DFT results

Formula; Space group; Case; observed; Functional; Computed Eg (direct) [eV]
Zr2SnBaO6; #121; -; -; HSE06@PBE; 4.128
gallium(II) sulfide (GaS); #187; (0001) in-plane biaxial strain of +3%, no out-of-plane cell relaxation; unstrained GaS (P63/mmc): smallest direct gap = 3.05 eV; GW (G0W0 from PBE); 2.036
cubic zinc hexafluorozirconate; -; -; -; r²SCAN+rVV10; 6.755
Zn2SeTe; #115; -; ZnSe0.5Te0.5 (alloy, F-43m): band gap = 2.3 eV; DFT-LDA; 0.774
Ti2Pt2SiGe; P-4m2; -; -; HSE06 hybrid DFT; 1.684
Zr2S3Se; -; sheet; -; HSE06 hybrid DFT; 1.729
Ge2Sc2Te5; #164; +1% equibiaxial strain in (0001); -; HSE06 hybrid DFT; 1.056
chalcopyrite CuGaSe2; I-42d; +0.8% biaxial strain in the (001) plane; unstrained CuGaSe2 (chalcopyrite, I-42d): band gap = 1.73 eV (low temperature); GGA-PBE; 0.180
HgSe; P3221; -; HgSe (F-43m): band gap = 0.0 eV (zero-gap material); optB88-vdW; 0.441
arsenic sulfoiodide (AsSI); #62; (001) in-plane biaxial strain of +2%, no out-of-plane cell relaxation; -; DFT-LDA; 1.429
Zr2CaBaO6; #38; -; -; r2SCAN meta-GGA; 4.326
ZnMgO2; #166; (0001) in-plane biaxial strain of -1.5%, no out-of-plane cell relaxation; ZnMgO2 (alloy, P63mc): band gap = 4.5 eV (film); HSE06@PBE; 5.388